{"compound": "ScNbCo2Sb2", "space_group": "R3m", "system": "(11-20) slab, 8.3 Å thick layer", "method": "rSCAN", "remark": "doubtful: it includes the strain energy of another functional's geometry", "γ_surf [J/m²]": 1.82}
{"compound": "rock salt NaCl", "space_group": "Fm-3m", "system": "(0 0 1) slab, 5.6 Å thick layer", "method": "DFT-PBE", "calculated minimum direct energy gap [eV]": 5.018, "experiment": "bulk NaCl (Fm-3m): band gap 8.75 eV (at an uncertain temperature)"}
{"compound": "SiGe7", "space_group": "Cmm2", "system": "neutral Si-on-Ge antisite (site 2 of 4), under -1% of biaxial strain in the (110) plane, 32-atom cell", "method": "DFT-PBEsol", "calculated HOMO-LUMO gap [eV]": 0.086}
{"compound": "Cu3VSe4", "space_group": "P-43m", "method": "DFT-PBE", "remark": "doubtful", "orientationally averaged electronic relative permittivity εr,∞": 8.159, "directionally averaged long-wavelength refractive index": 2.856}
{"compound": "Bi2Br3Cl3", "system": "sheet", "method": "HSE06@PBE", "remark": "doubtful", "valence band maximum below the vacuum level [eV]": 8.06}
{"compound": "TaAl3", "system": "(100)-cut slab, ca. 8 Å thick, outermost aluminum exchanged for copper", "method": "PW91", "calculated band gap [eV]": 0.00}
{"compound": "FeAg3", "space_group": "Pm-3m", "method": "MACE-MPA-0 (machine-learned potential)", "remark": "not the ground state", "transverse elastic wave velocity in the polycrystal [km/s]": 1.809, "Debye temperature ΘD from the average sound velocity [K]": 236.7}
{"compound": "BAlNP", "space_group": "Pmc21", "method": "DFT-PBEsol", "highest Gamma-point phonon wavenumber of the calculated cell [1/cm]": 887.8}